DFT results

We ran rigid-ion Morse (force field) on SrZrO3 (P4/mbm) and found that its bulk modulus B_0 is 163 GPa. Experimentally, SrZrO3 (Pnma) has a bulk modulus of 157 GPa (powder, quoted from McKnight et al. and Knight and Bull). We ran MACE-MPA-0 (machine-learned potential) on Al6La (No. 125) and found that its bulk modulus B_0 is 76 GPa. When ReCa2LiO6 (No. 225) is calculated with MACE-MPA-0 (machine-learned potential), the bulk modulus B_0 is 103 GPa. When YN (No. 225) (at the lattice parameters of ScN) is calculated with PBE, the bulk modulus B_0 is 397 GPa. We ran PBE on cubic perovskite ZrBaO3 (input structure: Amm2 (No. 38)) and found that its bulk modulus B_0 is 148 GPa. We ran PET-OMat-S (machine-learned potential) on Fe2ScAlO6 (No. 146) and found that its bulk modulus B_0 is 189 GPa. When antiperovskite Cr3GaN (Pm-3m) is calculated with LDA, the bulk modulus B_0 is 285 GPa. We ran r2SCAN on GaScO3 (R-3c) and found that its bulk modulus B_0 is 160 GPa. When Zn5Se2Te3 (No. 119) is calculated with PET-OMat-S+D3(BJ) (machine-learned potential), the bulk modulus B_0 is 53 GPa. When wurtzite CdSe is calculated with PBE+D3(BJ), the bulk modulus B_0 is 50 GPa. As measured, it has a bulk modulus of 53 GPa. We ran PET-MAD-S 1.6+D3(BJ) (machine-learned potential) on AlBNAs (P-6m2) and found that its bulk modulus B_0 is 78 GPa. We ran PBEsol on Bi2Li5Na (No. 156) and found that its bulk modulus B_0 is 25 GPa.